Computed values

Q: What does HSE06 hybrid DFT give for HfTi2Pt4Sb4 (Ama2)?
A: The lattice constant a is 8.802 Å, the lattice constant b is 8.800 Å, the lattice constant c is 12.23 Å, the density is 10.80 g/cm³ and the mean distance to the nearest neighbour is 2.622 Å.

Task: estimate the DFT (PBEsol) result for YCo (Cmcm) (cell parameters taken from YAl).
Answer: mean distance to the nearest neighbour 2.519 Å and mean distance from the Co site to its 9 nearest neighbours 2.896 Å

Task: estimate the r2SCAN meta-GGA result for Zr2Au4Cd3 (P-3m1).
Answer: formation energy -0.4 eV/atom

Task: estimate the EAM (force field) result for Cu5Ni3 (Cmmm).
Answer: volume 11 Å³/atom

Task: estimate the WC result for FeCo4Pt (F-43m).
Answer: density of states within about 0.2 eV of the Fermi level 1.317 states/eV per atom, spin polarisation near the Fermi level -78.85 % and largest spin moment on one atom 2.858 μB

Task: estimate the r2SCAN meta-GGA result for Fe5Pb (P-3m1) (no spin).
Answer: density of states within about 0.2 eV of the Fermi level 1.733 states/eV per atom and energy relative to the ferromagnetic start 1068 meV per Fe atom

Task: estimate the optB88-vdW result for TlNiGaF6 (P312).
Answer: magnetic moment 0.2 μB/atom

Q: What does SevenNet-0 (machine-learned potential) give for Cr3Cu (Cmmm)?
A: The formation energy is 0.1 eV/atom.

Q: What does HISS give for TaPd (R-3m)?
A: The bulk modulus is 209 GPa.

Q: What does mBEEF give for GaSnBi (I4mm) (-1% equibiaxial strain in (100))?
A: The density of states within about 0.2 eV of the Fermi level is 0.493 states/eV per atom and the mean Fermi velocity is 11.17 10⁵ m/s.

Task: estimate the rev-vdW-DF2 result for SnZnSeTe (P21/m).
Answer: mean distance from the Zn site to its 3 nearest neighbours 2.541 Å

When La3FeInS7 (P63) is measured, a = 10.128, c = 6.286 Å (173 K, diffraction).
Task: estimate the DFT (PBEsol) result for La3FeInS7 (P63) (remark: not the ground state).
Answer: lattice constant a 10.01 Å, lattice constant c 6.247 Å, density 4.973 g/cm³ and mean distance to the nearest neighbour 2.540 Å